formula  space group  system  functional  remark  result  expt.
hafnium zirconium carbide HfZr2C3  Immm, orthorhombic  -  first-order quasi-harmonic phonons in HSE06 (with r2SCAN's k-mesh correction)  -  volume at 300 K with vibrations by HSE06 12.87 Å³ per atom; share of the positive part of the expansion at 300 K that modes with a negative Grüneisen parameter cancel, by HSE06 0.00 %  -
lanthanum indium germanide La3In4Ge  I4/mcm, tetragonal  -  isotropic Eliashberg theory in r2SCAN  -  superconducting temperature by isotropic Eliashberg theory 2.7 K  -
Zr6MnZn5 intermetallic  P4/mmm, tetragonal  -  r2SCAN  -  volume 18.4 Å³ per atom  -
InSb2Te4  R-3m  -  r2SCAN+rVV10, for the best-conducting or the mean polarisation  above a zero of ε1 at 0.41 eV that is too damped to count  energy of the lowest plasmon for the best-conducting or the mean polarisation 15.70 eV  -
Pd3AgBi intermetallic  Cm, monoclinic  -  r2SCAN+rVV10  -  shear modulus 28 GPa; Young's modulus 78 GPa  -
yttrium indium oxide YInO3  R-3, rhombohedral  (01-12) facet  r2SCAN  -  surface energy 1.20 J/m²  -
Nd2(SO4)3  C2/c  -  r2SCAN with the gap of HSE06, with independent particles  -  film's extinction coefficient k at 193 nm 0.00; film's refractive index n at 193 nm 1.85  -
cadmium indium selenide CdIn2Se4  I-42m, tetragonal  -  r2SCAN's bands fitted to HSE06's (with spin-orbit coupling)  -  band gap of the bands used, in HSE06 with spin-orbit coupling 1.55 eV  -
HgAg2GeTe4  I-42m, tetragonal  -  r2SCAN+rVV10  -  density 6.56 g/cm³; energy above competing phases 12 meV/atom; cohesive energy 2.73 eV/atom  -
barium thorium oxide Ba6ThO8  Fm-3m, cubic  temperature: 300, mass of: Ba, mass: 16.0  Boltzmann equation in r2SCAN, with Ba's mass set to 16  -  mean lattice thermal conductivity at 300 K by the Boltzmann equation in r2SCAN, with one element's mass changed 2.53 W/(m K); lattice thermal conductivity in its best direction at 300 K by the Boltzmann equation in r2SCAN, with one element's mass changed 2.53 W/(m K); lattice thermal conductivity in its worst direction at 300 K by the Boltzmann equation in r2SCAN, with one element's mass changed 2.53 W/(m K); ratio of the best direction's lattice thermal conductivity to the worst's at 300 K by the Boltzmann equation in r2SCAN, with one element's mass changed 1.00; mean lattice thermal conductivity with one isotope of each element at 300 K by the Boltzmann equation in r2SCAN, with one element's mass changed 2.53 W/(m K); mean width of the phonons, as a share of their frequency, at 300 K by the Boltzmann equation in r2SCAN, with one element's mass changed 7.25 %  -
gallium aluminum antimonide GaAl4Sb5  Imm2, orthorhombic  -  HSEsol  -  electronic permittivity 10.55; lowest optical vibration at Γ 54 cm⁻¹; highest vibration at Γ, with the longitudinal shift 341 cm⁻¹  -
Ti5Nb3 intermetallic  P4/mmm, tetragonal  -  PBEsol  -  density 6.40 g/cm³; energy above competing phases 75 meV/atom; states at Fermi level 1.71 per eV per atom  -
calcium tin oxide CaSn2O5  Pbam, orthorhombic  -  r2SCAN  -  density 5.62 g/cm³; energy above competing phases 36 meV/atom; cohesive energy 5.08 eV/atom  -
Sr2Li2Si5O13  P-1, triclinic  -  Boltzmann equation in r2SCAN  -  share of the lattice thermal conductivity that is tunnelling between modes at 300 K by the Boltzmann equation in r2SCAN 40.00 %; mean width of the phonons, as a share of their frequency, at 300 K by the Boltzmann equation in r2SCAN 4.30 %; mean lattice thermal conductivity in r2SCAN at 300 K 1.74 W/(m K)  -
cadmium manganese telluride Cd3MnTe4  Pmm2, orthorhombic  (122) facet  r2SCAN+rVV10  -  surface energy 0.41 J/m²  -
silver cadmium aluminum telluride AgCdAlTe3  C222, orthorhombic  -  r2SCANh, of the electrons alone, at long wavelengths  -  birefringence 0.036; refractive index 2.663  -
GeSb3Se6  R3, rhombohedral  (0001) facet  r2SCAN+rVV10  -  surface energy 0.22 J/m²  -
Zn2TeSe  R3m, rhombohedral  -  r2SCAN+rVV10  -  volume 25.2 Å³ per atom  -
VMn2B4  Immm  (112) surface  r2SCAN  -  work function 4.77 eV  -
4H-SiC  P63mc, hexagonal  -  HSE06  -  computed band gap 3.15 eV  band gap = 3.23 eV (4H, indirect)
LaMg4Cu intermetallic  P-62m, hexagonal  -  r2SCAN  -  shear modulus 19 GPa; Young's modulus 51 GPa  -
Hf3Sn  I4/mmm  (112) surface  r2SCAN  -  surface energy 1.57 J/m²  -
InAgSiS4  I-4, tetragonal  -  r2SCAN+rVV10  -  bulk modulus 39 GPa  -
vanadium molybdenum oxide V3MoO6  R3, rhombohedral  -  HSE06  -  computed least direct gap 1.79 eV  -
GdAu  Pm-3m  -  r2SCAN  -  volume 23.7 Å³ per atom  volume = 23.19 Å³/atom (diffraction)
CaMg5Bi4  P-3m1  (0001) surface  r2SCAN+rVV10  -  surface energy 0.43 J/m²  -
protactinium phosphide PaP2  P4/nmm, tetragonal  -  r2SCAN+rVV10  -  volume 19.4 Å³ per atom  -
gallium aluminum oxide GaAlO2  R-3m, rhombohedral  -  Boltzmann equation in r2SCAN  without scattering by electrons  ratio of the best direction's lattice thermal conductivity to the worst's at 300 K by the Boltzmann equation in r2SCAN 2.02; lattice thermal conductivity in its worst direction at 300 K by the Boltzmann equation in r2SCAN 22.74 W/(m K); mean lattice thermal conductivity at 300 K by the Boltzmann equation in r2SCAN 38.14 W/(m K)  -
cubic spinel In2CdO4  -  -  r2SCAN  -  lattice thermal conductivity in its best direction at 300 K by the Boltzmann equation in r2SCAN 16.59 W/(m K)  -
scandium titanium nitride ScTi2N3  P-3m1, trigonal  spin-orbit: if heavy  phonons alone in r2SCAN, at 300 K  -  phonon-limited resistivity at 300 K 27.33 μΩ cm; mean free path of electrons at 300 K in r2SCAN, with any correction for spin-orbit coupling 4.8 nm  -
CuAsTe  Pnma, orthorhombic  -  r2SCAN  -  computed band gap 0.00 eV  -
spinel Sc2ZnS4  -  (100) facet  r2SCAN+rVV10  may be polar  surface energy 0.95 J/m²  -